Calculated properties

compound, space group, system, method, remark, result, experimental value
orthorhombic Cu3SiO4, "Cmme, orthorhombic", -, r2SCAN+U, -, density ρ 4.67 g/cm^3; energy relative to competing phases 75 meV/atom, -
cubic Sc2RuAu, "Fm-3m, cubic", -, r2SCAN, -, modulus of rigidity 33 GPa; Young's modulus of elasticity 90 GPa, -
omega-phase zirconium(10-11) surface, -, -, r2SCAN, -, workfunction 3.8 eV, Zr (P63/mmc): work function = 4 eV (approximate mid-value of reported values)
orthorhombic Al5Sb3Te3, "Pmm2, orthorhombic", -, "diffusion Monte Carlo on cohesion (with LDA's fixed nodes, against r2SCAN)", -, change in cohesive energy on going from DFT to diffusion QMC 0.07 eV atom⁻¹, -
KMgBr3, Pnma, -, HSE06, -, computed minimum direct band gap 5.13 eV; computed fundamental gap including spin–orbit effects 5.02 eV, -
full-Heusler ScPd2Sn, -, -, r2SCAN, -, E_f -0.9 eV atom⁻¹, -
tetragonal AgAu7Al2(118) surface, "I4/mmm, tetragonal", -, r2SCAN, -, surface energy per unit area 0.9 J m⁻², -
monoclinic Th2OsSn(100) surface, "P21/m, monoclinic", -, r2SCAN+rVV10, -, surface energy per unit area 1.2 J m⁻², -
orthorhombic Pb3TiO6, "Cmc21, orthorhombic", -, r2SCAN+rVV10, -, E_f -1.8 eV atom⁻¹, -
hexagonal Mn6Si2B(20-21) surface, "P-62m, hexagonal", -, r2SCAN, -, workfunction 4.1 eV, -
Hg3In2S6, R3, -, r2SCAN+rVV10, -, compression modulus 37 GPa, -
monoclinic Cu2Ga2Te3Se(11-1) surface, "C2, monoclinic", -, r2SCAN+rVV10, -, surface energy per unit area 0.5 J m⁻², -
orthorhombic Ho4InS2, "Cmcm, orthorhombic", -, r2SCAN+rVV10, -, E_f -1.5 eV atom⁻¹, -
orthorhombic SrAl2SiO3N2, "P212121, orthorhombic", -, HSE06, -, computed minimum direct band gap 5.29 eV, -
BaCa2O3, P-3m1, -, HSE06, -, computed VBM–CBM gap 3.9 eV, -
B1 potassium iodide, -, -, r2SCAN, -, V/N 45 Å³/atom, volume = 44.09 Å³/atom (diffraction)
cubic Ti3PtN, "Pm-3m, cubic", -, r2SCAN, -, E_f -1.3 eV atom⁻¹, -
cubic spinel CdV2O4(311) surface, -, -, r2SCAN, -, surface energy per unit area 1.3 J m⁻², -
monoclinic GaNb3O9, "C2/c, monoclinic", -, G₀W₀@HSE06, -, lowest direct HSE06+G0W0 bandgap 6.24 eV; excess of the smallest direct quasiparticle bandgap over the fundamental one in one-shot GW from HSE06 0.12 eV, -
tetragonal Fe3Ir4(105) surface, "I4/mmm, tetragonal", -, r2SCAN, -, surface energy per unit area 2.4 J m⁻², -
SrPr2Si2S8, Cc, -, r2SCAN, -, E_f -1.7 eV atom⁻¹, -
monoclinic KCaSiO3(OH), "P21, monoclinic", -, r2SCAN+rVV10, -, compression modulus 82 GPa, -
tetragonal Mn4Al3, "I4/mmm, tetragonal", spin-restricted, r2SCAN, -, V/N 12 Å³/atom, -
chalcopyrite zinc silicon diarsenide, -, carriers: electrons, HSE06, -, "smallest same-k energy difference, up to 5 eV, between the lowest conduction band and the next near the conduction band minimum in HSE06 without spin-orbit interaction 0.19 eV", -
orthorhombic Ag2SnSe2S, "Cmc21, orthorhombic", -, r2SCAN+rVV10, -, E_f -0.3 eV atom⁻¹, -
CoScCl, P-3m1, -, r2SCAN+rVV10, -, exfoliation energy (E_exf) 14.6 meV/Å²; monolayer ionization potential 4.54 eV; total magnetic moment per area of an isolated single layer 18.1 μB per nm²; computed band gap shift of the free-standing single layer relative to the bulk 0.00 eV; vacuum-level shift from one side of a freestanding layer to the other 0.00 eV, -
wurtzite indium monophosphide, "P63mc, hexagonal", -, HSE06, -, computed minimum direct band gap 1.48 eV, "InP (P63mc): band gap = 1.42 eV (nanostructure, 300 K, photoluminescence)"
L10 MnGa, P4/mmm, -, "PBEsol+DMFT at 600 K with a fixed double counting, paramagnetic", -, computed paramagnetic-phase band gap from dynamical mean-field theory 0.0 eV; largest instantaneous local magnetic moment along one axis from DMFT 3.22 μ_B; long-time local moment from DMFT 2.91 μ_B, -
Zr4Co2In5, P2/m, (10-1) surface, r2SCAN, -, workfunction 4.5 eV, -
monoclinic MgCoAs2O7, "C2, monoclinic", -, derived from the RPA on the spins' coupling (on r2SCAN+U's orbitals), too small to rank the orders, EFM − E_AFM for the lowest antiparallel configuration (RPA) 0.6 meV per magnetic atom, -
monoclinic SrP3, "C2/m, monoclinic", -, HSE06, -, computed VBM–CBM gap 0.9 eV, -
ScPt2B, P6222, (11-23) surface, r2SCAN, -, surface energy per unit area 2.0 J m⁻², -